ScAuLiAl (F4̄3m, cubic) by BLYP => directionally averaged hole effective mass (harmonic mean) 0.441 mₑ
MgCdZn₄Se₆ (Cm, monoclinic) by PBEsol => directionally averaged hole effective mass (harmonic mean) 0.293 mₑ
sodium uranate(V) (Pm3̄m, cubic) by PBEsol+U => directionally averaged hole effective mass (harmonic mean) 0.705 mₑ, largest atomic spin magnetic moment 1.076 Bohr magnetons [experiment: NaUO3 (Pnma): ordered moment = 0.2 μB (for U, roughly, at a low temperature, by neutron diffraction, on a powder)]
Sc₄SSeTe₄ (Cm, monoclinic) by optB88-vdW => directionally averaged hole effective mass (harmonic mean) 0.288 mₑ
K₂LiGaF₆ (Fm3̄m, cubic), 10 GPa by r²SCAN (remark: doubtful) => directionally averaged hole effective mass (harmonic mean) 2.259 mₑ
H₃PS₄ (Cm, monoclinic) by r2SCAN+D3(BJ) => directionally averaged hole effective mass (harmonic mean) 1.544 mₑ
SiSn (F-43m), +1.5% biaxial strain in the (111) plane, other dimensions held by PBEsol (remark: doubtful: the gap is so narrow that the bands may be inverted) => directionally averaged hole effective mass (harmonic mean) 0.074 mₑ
C₁₆H₃₀Si₂ (P1̄, triclinic), 1 GPa by r2SCAN+D4 => directionally averaged hole effective mass (harmonic mean) 2.637 mₑ
MgZnSe2 (P3m1) by PBEsol => directionally averaged hole effective mass (harmonic mean) 0.344 mₑ, G_VRH 19.18 GPa, isotropic Young's modulus in the Voigt–Reuss–Hill (VRH) scheme 51.55 GPa, C11 82.41 GPa, C12 43.35 GPa
C₁₀H₂₄P₂O₄ (C2/m, monoclinic), 2 GPa by r2SCAN+D4 (remark: doubtful) => directionally averaged hole effective mass (harmonic mean) 2.409 mₑ
Mg2MnAs2O8 (P-1) by PBEsol (remark: doubtful) => directionally averaged hole effective mass (harmonic mean) 4.496 mₑ
LiLa₂RuO₆ (C2/m, monoclinic) by r²SCAN => directionally averaged hole effective mass (harmonic mean) 2.123 mₑ, largest atomic spin magnetic moment 2.026 Bohr magnetons [experiment: LiLa2RuO6 (P21/c): ordered moment = 2.2 μB (for Ru, give or take 0.2, by neutron diffraction)]
stannic fluoride (C2/c, monoclinic), 4 GPa by mBJ (remark: doubtful) => directionally averaged hole effective mass (harmonic mean) 4.427 mₑ
face-centered cubic argon, 4.5 GPa by vdW-DF3-opt1 (remark: doubtful) => directionally averaged hole effective mass (harmonic mean) 1.422 mₑ
CsCdCO3F (P-6m2) by PBEsol (remark: doubtful) => directionally averaged hole effective mass (harmonic mean) 5.346 mₑ
sulvanite-type copper tantalum sulfide by PBEsol => directionally averaged hole effective mass (harmonic mean) 0.763 mₑ
Li4CdN2 (C2/m), +2.4% biaxial strain in the (0001) plane, other dimensions held by r²SCAN => directionally averaged hole effective mass (harmonic mean) 1.206 mₑ, median optical excitation energy 4.061 eV, strain energy E_s 5.063 meV atom⁻¹, average in-plane stress (tensile positive) 3.598 GPa
Mg₂MoO₅ (Cmcm, orthorhombic) by PBEsol => directionally averaged hole effective mass (harmonic mean) 1.755 mₑ
beta-krypton(II) fluoride (P4₂/mnm, tetragonal) by MGGAC => directionally averaged hole effective mass (harmonic mean) 2.622 mₑ
chalcopyrite copper aluminium ditelluride, -2.25% uniaxial strain parallel to [001] by PBEsol => directionally averaged hole effective mass (harmonic mean) 0.235 mₑ, strain energy E_s 1.874 meV atom⁻¹, uniaxial tensile stress (negative in compression) -0.951 GPa
RbAuF₆ (R3̄, rhombohedral) by PBEsol => directionally averaged hole effective mass (harmonic mean) 4.538 mₑ
CsGaCdCl₆ (P312, trigonal) by r²SCAN (remark: doubtful) => directionally averaged hole effective mass (harmonic mean) 3.205 mₑ
CaInAlSe4 (I-4), -1% biaxial strain in the (100) plane by GLLB-SC (remark: doubtful) => directionally averaged hole effective mass (harmonic mean) 1.412 mₑ
Ga₃Al₂P₄As (R3m, rhombohedral), (0001) in-plane biaxial strain of +1.5% by TPSS => directionally averaged hole effective mass (harmonic mean) 0.236 mₑ, strain energy E_s 5.212 meV atom⁻¹, average in-plane stress (tensile positive) 2.576 GPa
Mg3Cd2HgSe6 (P3m1), at 2 GPa by PBEsol => directionally averaged hole effective mass (harmonic mean) 0.309 mₑ
magnesium metagermanate (P2₁/m, monoclinic) by rev-vdW-DF2 => directionally averaged hole effective mass (harmonic mean) 3.683 mₑ
tetrabromogermane (C2/c, monoclinic), 8 GPa by r2SCAN+D3(BJ) => directionally averaged hole effective mass (harmonic mean) 0.621 mₑ
ZrSn₂S₄Se₂ (Cm, monoclinic) by LDA => directionally averaged hole effective mass (harmonic mean) 0.429 mₑ
W₂MoS₅Te (P3m1, trigonal) by LDA => directionally averaged hole effective mass (harmonic mean) 1.028 mₑ
Ga₂AlP₃ (Cm, monoclinic), (010) in-plane biaxial strain of +2% by r²SCAN => directionally averaged hole effective mass (harmonic mean) 0.315 mₑ, strain energy E_s 9.450 meV atom⁻¹, average in-plane stress (tensile positive) 3.741 GPa
TeSeO₄ (Ima2, orthorhombic), (100) in-plane biaxial strain of -3% by PBEsol => directionally averaged hole effective mass (harmonic mean) 1.187 mₑ, strain energy E_s 6.923 meV atom⁻¹, average in-plane stress (tensile positive) -2.254 GPa
strontium aluminum niobate (C2/m, monoclinic) by HSE06 (remark: doubtful) => directionally averaged hole effective mass (harmonic mean) 1.211 mₑ